First-principles data

[HSE] orthorhombic LaTiNO₂ [I2₁2₁2₁]: calculated electronic band gap = 2.26 eV
[GGA-PBE] GeO2 [P42/mnm], on the lattice of TiO2: calculated electronic band gap = 0.22 eV; vs experimental value: unstrained GeO2 (rutile, P42/mnm): band gap 4.68 eV (10 K, optical absorption)
[GGA-PBEsol] monoclinic GaAuS₃ [C2/c]: calculated electronic band gap = 0.34 eV
[RPBE] NbMoS4, sheet, on the lattice of NbMoSe4: calculated electronic band gap = 0.00 eV
[PW91] LaLuO2S [P3m1], -0.75% biaxial strain in the (0001) plane: calculated electronic band gap = 2.69 eV
[HSE06@PBE] trigonal CdHgCa₂S₄ [P3m1]: calculated electronic band gap = 1.71 eV
[r2SCAN+rVV10] monoclinic CaCrCl₅ [C2/c], treated as non-magnetic: calculated electronic band gap = 0.00 eV
[LDA (VWN)] monoclinic TaPtSe₄ [C2/m], at a pressure of 4 GPa: calculated electronic band gap = 0.00 eV
[GW (G0W0@LDA)] tetragonal YTaO₄ [P4̄m2], at a pressure of 4 GPa (remark: doubtful: the step to a band edge, which was taken from another method's bands, may not hold here): calculated electronic band gap = 3.96 eV; vs experimental value: YTaO4 (phase not stated): optical gap 5.1 eV (undoped, absorption and luminescence spectra)
[GGA-PBE] orthorhombic In₅AlSb₆ [Immm]: calculated electronic band gap = 0.00 eV
[AM05] monoclinic TaSbO₅ [Pm], +3.6% axial strain in the [010] direction: calculated electronic band gap = 0.62 eV
[DFT-LDA] tetragonal Ta₃W₂Ru₅ [P4/mmm]: calculated electronic band gap = 0.00 eV
[GLLB-SC] zinc-blende AlP [F-43m], +1.6% biaxial strain in the (111) plane, other dimensions held: calculated electronic band gap = 2.80 eV; vs experimental value: unstrained AlP (F-43m): band gap 2.45 eV (300 K, indirect absorption edge)
[r²SCAN] orthorhombic TaWMo₂P₄ [Amm2]: calculated electronic band gap = 0.00 eV
[GGA-PBE] trigonal HfSi₃C₄ [P3m1], in the unit cell of TiSi₃C₄: calculated electronic band gap = 1.17 eV
[PBE+D3] Sr2CaF6 [Immm], +3.6% biaxial strain in the (001) plane, other dimensions held: calculated electronic band gap = 6.54 eV
[r2SCAN+rVV10] trigonal WMoTe₄ [P3̄m1]: calculated electronic band gap = 0.81 eV
[LDA (VWN)] rhombohedral HfNb₂CrC₄ [R3m]: calculated electronic band gap = 0.00 eV
[HSE] tetragonal ScGa₂AlN₄ [P4̄2m]: calculated electronic band gap = 3.87 eV
[HSE] HfSnS₄, free-standing 2D crystal, in the unit cell of TiSnS₄: calculated electronic band gap = 1.02 eV
[HSE06@PBE] tetragonal Ca₄SeTe₃ [P4̄m2]: calculated electronic band gap = 3.27 eV
[GGA-PBE] monoclinic Ag₂PbSnS₄ [C2/m], in the unit cell of Ag₂PbGeS₄: calculated electronic band gap = 0.00 eV
[r²SCAN] rhombohedral AgGaTe₂ [R3̄m]: calculated electronic band gap = 0.00 eV; vs experimental value: AgGaTe2 (chalcopyrite, I-42d): band gap 1.32 eV (direct)
[GGA-PBEsol] rhombohedral Mo₄S₇Se [R3m]: calculated electronic band gap = 0.00 eV